Computed values

Within AM05, a (110)-oriented surface of L10 iron palladium (No. 123) (9.6 Å slab) (remark: doubtful: it includes the strain energy of another functional's geometry) is found to have a surface energy of 2.19 J/m².
orthorhombic BaCO₃ (barium carbonate) (No. 62) was studied in MACE-MPA-0+D3(BJ) (machine-learned potential), where its volume equals 15.5 Å³ per atom. Measurements on it find a volume of 15.22 Å³/atom (diffraction).
monoclinic Mo₄SOSe₃Te₃ (No. 6) was studied in rev-vdW-DF2, where its density equals 6.835 g/cm³, its mean distance to the nearest neighbour equals 2.468 Å, its lattice constant a equals 5.792 Å, its lattice constant b equals 3.298 Å, its lattice constant c equals 13.39 Å and its β of the conventional cell equals 92.78 °.
tetragonal WAg₄O₄ (No. 139) was studied in HSE06@PBE, where its calculated smallest direct gap equals 1.184 eV.
Within r2SCAN, a substitutional K impurity at the Rb site in elpasolite F6FeNaRb2 (1 in every 8 substituted) is found to have a net spin moment of the cell of 20 μB and a largest spin moment on one atom of 4.260 μB.
A neutral vacancy on the Mo sublattice (V_Mo) (next to 6 S) in hexagonal MoSSe (No. 187) (biaxial ε∥ = +0.8% on (0001), 24 atoms/cell) was studied in LDA (remark: doubtful: the moment doesn't fit the electron count, so bands are partly filled on this k-mesh), where its net spin moment of the cell equals 1.163 μB and its largest spin moment on one atom equals 0.179 μB.
Within HSE06, a (110)-oriented surface of orthorhombic Ti₂AlKO₆ (No. 38) (6.4 Å slab) is found to have an electron affinity of 3.06 eV.
Zn-site In (In_Zn) in rhombohedral ZnCuO₂ (No. 160) (In doping level: 14.3%) was studied in r2SCAN, where its lattice constant a equals 3.227 Å, its lattice constant c equals 15.81 Å, its mean distance from the doped site to its 4 nearest neighbours equals 2.068 Å and its change in volume per atom equals 2.748 %.
tetragonal CuO (copper monoxide) (No. 131) was studied in PBEsol, where its lattice constant a equals 2.897 Å and its lattice constant c equals 5.101 Å.
Within PBEsol, monoclinic Ga₅As₄Sb (No. 8) (remark: without LO-TO splitting) is found to have a top optical phonon of 261 cm⁻¹.
Within r2SCAN, Al-site Cd (Cd_Al) in a sheet of AlS (aluminium monosulfide) (1 out of 18) (remark: doubtful) is found to have a net spin moment of the cell of 1 μB.
A (110)-oriented surface of tetragonal Ti₂CN (No. 123) (6.4 Å slab) was studied in PBE, where its mean distance to the nearest neighbour equals 2.094 Å, its distance between the film's outermost nuclei equals 4.420 Å and its shortest distance between two atoms equals 2.023 Å.
A (001)-oriented surface of γ-CuTi-type AgZr (6.5 Å slab) was studied in r2SCAN, where its work function equals 3.96 eV.
Within MACE-MPA-0 (machine-learned potential), rhombohedral CaSrBr₃Cl (No. 160) (remark: doubtful: the cell and its end members may not have kept one structure) is found to have an energy of mixing from SrCaCl4 and SrCaBr4 in the R-3m structure of 8.600 meV/atom.
A sheet of Mo2SeS3 was studied in LDA, where its calculated band gap equals 1.76 eV.
Within PBE+D3(BJ), Te-site As (As_Te) (site 1 of 3) in trigonal Pt₄Se₅Te₃ (No. 156) (1 out of 9) is found to have a substitution energy of 0.19 eV.